hexagonal perovskite RbCoCl3: calculated and measured properties

Lattice constant c. Calculations give 6.04 Å with HSE06. In the lab it is 5.996 Å (hexagonal, CsNiCl3 type, single crystal, single-crystal X-ray diffraction), 5.951 Å (1.5 K, neutron powder diffraction) and 5.999 Å (297 K, neutron powder diffraction).

Lattice constant a. Calculations give 7.127 Å with HSE06. Measurements give 6.93 Å (1.5 K, neutron powder diffraction).